First-principles data

Cs2CdAsH (P21/m), (010) surface, 6.7 Å film by TASK (remark: doubtful) → calculated direct band gap 1.650 eV
(100) tetragonal AuAgFr2Cl6 surface (I4/mmm, No. 139), slab thickness = 10.9 Å by HSE06 → calculated direct band gap 2.281 eV
(11-20) rhombohedral Ga5N2P2Sb surface (R3m, No. 160), slab thickness = 7.3 Å by PBEsol (remark: doubtful: the gap is so narrow that the bands may be crossed or inverted) → calculated direct band gap 0.241 eV
Ag2PbBr4 (C2/m), (110) surface, 8.5 Å film by r2SCAN → calculated direct band gap 3.176 eV
SrCaSb (I4/mmm) by HSE06 → calculated direct band gap 0.772 eV
(001) monoclinic BiCa2F surface (P21/c, No. 14), slab thickness = 3.4 Å by r2SCAN+SOC → calculated direct band gap 1.163 eV
Ca2CdI6 (P-31m), sheet, 1 layer by HSE06+D3 → calculated direct band gap 4.058 eV
(010) monoclinic HfCu2Sr2Se5 surface (C2/m, No. 12), slab thickness = 8.0 Å by HISS+SOC → calculated direct band gap 2.529 eV
hexagonal PbAt2 (P63mc, No. 186), nanosheet, 1 ML by HSE06 → calculated direct band gap 3.061 eV, hole effective mass (harmonic mean over directions) 0.918 m₀
(010) monoclinic AlGaNSb surface (Cc, No. 9), slab thickness = 11.2 Å by HSE06 → calculated direct band gap 1.261 eV
monoclinic RhTeCl (C2/m, No. 12), nanosheet, 3-layer by LDA → calculated direct band gap 0.710 eV; vs measured: bulk RhTeCl (C2/m): band gap = 0.7 eV (295 K, transmission EELS excitation onset)
monoclinic CaLi2I4 (C2/m, No. 12) by HSE06 → calculated direct band gap 5.120 eV
YbH2O2Cl (P21/m) by HSE06 (remark: doubtful; 4f levels left out) → calculated direct band gap 6.269 eV
(110) orthorhombic CuScSrTe3 surface (Cmcm, No. 63), slab thickness = 12.1 Å by r2SCAN+rVV10 → calculated direct band gap 1.071 eV
(001) orthorhombic Nb2MgS4 surface (Pnnm, No. 58), slab thickness = 8.4 Å by TASK → calculated direct band gap 0.475 eV
RbCaCO3F (P-6m2), (11-20) surface, 12.8 Å film by HSE12 → calculated direct band gap 5.873 eV
(100) orthorhombic strontium selenite surface (Pnma, No. 62), slab thickness = 18.7 Å by HSE06 → calculated direct band gap 5.363 eV
cubic CaRa2SeO6 (Fm-3m, No. 225) by HSE06 → calculated direct band gap 3.855 eV
(110) monoclinic BiLaO2Se surface (P21/m, No. 11), slab thickness = 10.3 Å by LDA → calculated direct band gap 2.002 eV
(110) orthorhombic Cu2Tl2GeTe4 surface (Fmm2, No. 42), slab thickness = 16.5 Å by HSE06 → calculated direct band gap 1.213 eV
(100) monoclinic SnCdO2 surface (P21/m, No. 11), slab thickness = 11.9 Å by r2SCAN → calculated direct band gap 1.502 eV
(010) orthorhombic Ba2Se3 surface (Cmc21, No. 36), slab thickness = 17.6 Å by LDA → calculated direct band gap 1.784 eV
(010) orthorhombic BaSrCdPBi surface (Cmc21, No. 36), slab thickness = 17.0 Å by r2SCAN (remark: doubtful: the gap is so narrow that the bands may be crossed or inverted) → calculated direct band gap 0.104 eV
(100) tetragonal CaSrGe surface (P4/nmm, No. 129), slab thickness = 22.0 Å by HISS → calculated direct band gap 0.802 eV
PtS2 (R-3m), sheet, 1 layer by HSE06+D3 → calculated direct band gap 2.890 eV
monoclinic AlCoCl6 (C2, No. 5) by HSE06 → calculated direct band gap 3.543 eV, hole effective mass (harmonic mean over directions) 1.947 m₀
Bi2O2Se (C2/c), (100) surface, 8.3 Å film by vdW-DF2 → calculated direct band gap 1.863 eV
(11-20) rhombohedral Ga3InP3As surface (R3m, No. 160), slab thickness = 9.9 Å by HISS → calculated direct band gap 2.131 eV
(110) tetragonal Pb2SSe surface (I41/amd, No. 141), slab thickness = 8.5 Å by HSE06 → calculated direct band gap 1.913 eV; vs measured: bulk PbS0.5Se0.5 (alloy, Fm-3m): band gap = 0.33 eV (300 K)
ZnGaNO (Pmc21), (010) surface, 16.7 Å film by HSE12s → calculated direct band gap 2.843 eV
K2TlPO4 (Imm2), (100) surface, 8.5 Å film by HISS → calculated direct band gap 4.010 eV
(100) tetragonal Sr5Se4Te surface (I4/m, No. 87), slab thickness = 9.9 Å by HSE12s+SOC → calculated direct band gap 3.084 eV